DFT-HSE06 gives LiAlSiGeO6 [#3] (-0.5% biaxial strain in the (010) plane) a calculated direct band gap of 6.465 eV, a direction-averaged hole mass mh (harmonic mean) of 2.392 mₑ, a strain energy per atom of 0.319 meV per atom and an average in-plane stress (tensile positive) of -0.625 GPa.
DFT-HSE06 gives BiAsO4 [#141] (remark: doubtful: two programs disagree under PBEsol) a calculated direct band gap of 4.932 eV.
HSE06+D3(BJ) gives S [P21/c] a calculated direct band gap of 3.388 eV.
DFT-HSE06 predicts that Ag2CdGeO3Se [#8] has a calculated direct band gap of 0.843 eV.
revPBE0 predicts that Li2TlGaSe2Te2 [P1] has a calculated direct band gap of 1.221 eV.
GAM gives SrTe3 [P-421m] (at 2 GPa) a calculated direct band gap of 0.972 eV.
GW (G0W0@r²SCAN) gives ordered Hf0.75Ti0.25O2 [#65] (on the lattice of Hf3ZrO8) a calculated direct band gap of 3.038 eV.
As measured, Cd0.5Zn0.5S0.5Se0.5 (wurtzite, P63mc) has a band gap of 2.43 eV (film, 300 K, optical transmission). vdW-DF-C09 predicts that CdZnSSe [#186] (on the lattice of MgZnSSe) has a calculated direct band gap of 1.393 eV.
r²SCAN+rVV10 gives SbSe2 [#12] (-2% biaxial strain in the (001) plane) a calculated direct band gap of 1.099 eV.
DFT-r2SCAN gives GeC2N4 [Pn-3m] a calculated direct band gap of 5.041 eV.
DFT-HSE06 predicts that ZnInGeN3 [#9] has a calculated direct band gap of 2.234 eV and a direction-averaged hole mass mh (harmonic mean) of 0.427 mₑ.
rev-vdW-DF2 predicts that Mg2Ge5ZnO8 [P4mm] (at 0.5 GPa) (remark: doubtful: the gap is so narrow that the bands may be crossed or inverted) has a calculated direct band gap of 1.155 eV.
HSE12s gives Cs3RbNa2BiAs [P3m1] a calculated direct band gap of 0.527 eV.
evGW0@r²SCAN predicts that Sb7O5F11 [#5] has a calculated direct band gap of 5.722 eV.
HSE06+D3 predicts that HfPtSSe3 [#6] has a calculated direct band gap of 1.318 eV, an arithmetic mean of the Voigt and Reuss shear moduli of 19.98 GPa, a polycrystalline Young's modulus (Hill) of 49.52 GPa and a Poisson's ratio (Voigt–Reuss–Hill average) of 0.239.
evGW0@r²SCAN gives MgHg2ZnTe4 [#160] a calculated direct band gap of 1.063 eV.